Computed values

PBEsol run on Zr4Fe2Pd2Bi3Sb in C2 finished: hole mass (harmonic mean over directions) = 1.272 m_e, shear modulus (Hill average) = 57.71 GPa, Young's modulus (Hill average) = 150.8 GPa, Poisson's ratio (Hill average) = 0.306, longitudinal speed of sound in a polycrystal = 4.610 km/s
r²SCAN run on MgHg₃ZnTe₅ in R3m, No. 160, -2.4% uniaxial strain parallel to [11-20] finished: energy relative to the unstrained cell = 2.623 meV/atom, uniaxial stress, positive in tension = -1.042 GPa
HSE06 run on ZrTiGeSi₃ in C2, No. 5 finished: density of states within about 0.2 eV of the Fermi level = 0.282 states/eV per atom
r²SCAN run on Ta3Au2 in I4/mmm finished: formation energy = -0.2 eV/atom
SevenNet-l3i5 (machine-learned potential) run on Co₃Cu in P4/mmm, No. 123 finished: shear modulus (Hill average) = 59.70 GPa, Young's modulus (Hill average) = 159.0 GPa, elastic constant C11 = 304.4 GPa, elastic constant C12 = 32.06 GPa, elastic constant C13 = 128.8 GPa, elastic constant C33 = 230.3 GPa
SCAN run on CoNi₄ in Immm, No. 71 finished: net magnetic moment = 0.9 μB/atom
HSE06 run on PdSnSb₂ in Cmmm, No. 65 finished: formation energy = -0.2 eV/atom
v2-sregTM run on HfAuAl in F-43m, No. 216 finished: theoretical smallest direct gap = 0.719 eV
WC run on Sc2ZnAl3 in P63/mmc finished: density of states within about 0.4 eV of the Fermi level = 0.705 states/eV per atom
PBEsol run on ordered Ga₀.₂Al₀.₈Sb in Cm, No. 8 finished: bulk modulus = 53 GPa
r²SCAN run on PdAg in Pmmn, on the lattice of AuAg finished: mean distance to the nearest neighbour = 2.853 Å, mean distance from the Pd site to its 12 nearest neighbours = 2.908 Å
HSE06 run on SrBi₂ZrO₆ in R-3, No. 148 finished: theoretical band gap = 3.8 eV
rVV10 run on SiBiTe₃ in P-31m, No. 162 finished: lowest optical phonon at the zone centre (negative if imaginary) = 20.18 cm⁻¹
rMS-RPBEl run on PbSWO6 in P3 finished: hole mass (harmonic mean over directions) = 2.924 m_e
PBEsol run on La₂FeZnO₆ in R-3, No. 148, pressure: 20 GPa (remark: without LO-TO splitting) finished: highest zone-center phonon frequency = 793 cm-1
HSE06 run on ScAlCO in R-3m, No. 166 finished: theoretical band gap = 1.2 eV
PBEsol run on BaCa₂Br₆ in P-31m, No. 162, -1.2% uniaxial strain parallel to [0001] finished: lowest optical phonon at the zone centre (negative if imaginary) = 17.16 cm⁻¹
LAK run on AgInGa₂ in Pmm2, No. 25, with the lattice vectors of AgInSn₂ finished: theoretical band gap = 0.0 eV
HSE06 run on MgPdZn2 in I4/mmm finished: formation energy = -0.5 eV/atom
PBEsol run on ZrSi2 in Cmcm, -3% biaxial strain in the (001) plane, other dimensions held finished: density of states within about 0.2 eV of the Fermi level = 0.188 states/eV per atom, energy relative to the unstrained cell = 29.69 meV/atom, mean in-plane stress, positive in tension = -10.40 GPa
PBEsol run on fergusonite LuTaO₄ in C2/c, No. 15, -0.8% (001) biaxial strain finished: volume = 12 Å³/atom; vs expt.: unstrained LuTaO4 (P2/c): volume = 11.92 Å³/atom (diffraction)
rVV10 run on NbWO₄ in P2/m, No. 10 finished: volume = 12 Å³/atom
r2SCAN+rVV10 run on GeSnS2 in Amm2 finished: hole mass (harmonic mean over directions) = 0.167 m_e
LDA run on Sr₂AlNbO₆ in I4/m, No. 87 (remark: doubtful: it includes the strain energy of another functional's geometry) finished: formation energy = -3.4 eV/atom